First-principles data

Within PW91, monoclinic InAlO3 [#8] is found to have a calculated band gap of 1.8 eV. Se substituting for Te (site 1 of 2) in Te [P4/mmm] (6.25% Se) was studied in GGA-PBEsol, where its a-axis lattice constant equals 3.142 Å, its c equals 3.120 Å, its avg. dopant–NN distance (6 neighbors) equals 3.090 Å and its volume change per atom equals -1.446 %. Rb substituting for K (19-fold site) in K2Ag8Te3Se3 [Pmm2] (1 in 4) was studied in GGA-PBEsol, where its D(E) averaged from about 0.4 eV below to about 0.4 eV above EF equals 0.345 states/eV per atom. Within GW (G0W0 from PBE), tetragonal ordered AlAs0.5P0.5 [#115] is found to have a calculated band gap of 1.8 eV. Within HSE06@PBE, cubic CaMgGe(110) surface [#216] (t_film = 4.8 Å) is found to have an ionisation energy of 3.5 eV. Within HSE, the (010) surface of TiPtSi [Pnma] (7.6 Å film) is found to have an electron work function of 4.6 eV. Within GGA-PBE, trigonal LiAg2 [#164] is found to have a volume of 17 Å^3/atom. Within PBE+D3(BJ), Ge_In in rhombohedral CuInSe2 [#160] (1 out of 7) is found to have a D(E) averaged from about 0.4 eV below to about 0.4 eV above EF of 0.173 states/eV per atom. Within GGA-PBE, a slab model of the (001) surface of Ba2SnO4 (approx. thickness 13 Å, Pb instead of the outermost Ba) is found to have an ionisation energy of 5.1 eV. Within GGA-PBEsol, orthorhombic In3PAsSb(100) surface [#44] (t_film = 6.5 Å) is found to have an electron affinity χ of 4.6 eV. Within DFT-LDA, neutral H_i in monoclinic Cd2VAsO7 [#8] (33-site supercell, all Δμ = 0 relative to the elemental phases) is found to have a formation energy of 0.1 eV. Within GGA-PBEsol, the (11-20) surface of BaCa2Sb2 [P-3m1] (5.1 Å film) (remark: doubtful: it includes the strain energy of another functional's geometry) is found to have a specific surface energy of 0.7 J/m². Within HSE, a two-dimensional crystal of rhombohedral PbBr2 [#166] (thickness of 5 layers) is found to have a calculated band gap of 3.4 eV. Experimentally, bulk PbBr2 (Pnma) has an optical gap of 3.97 eV (8 K, polarized reflectance). The (010) surface of In2GaAs2Sb [Cm] (8.6 Å film) was studied in HSE, where its calculated Eg^dir equals 1.557 eV. Within GGA-PBEsol, neutral V_Ti (site 3 of 3) in a sheet of ZrTi3Te4P2 (20-atom supercell) is found to have a D(E) averaged from about 0.4 eV below to about 0.4 eV above EF of 0.532 states/eV per atom. Within GGA-PBEsol, orthorhombic MoGe2(100) surface [#62] (t_film = 9.5 Å) is found to have a D(E) averaged from about 0.2 eV below to about 0.2 eV above EF of 0.585 states/eV per atom.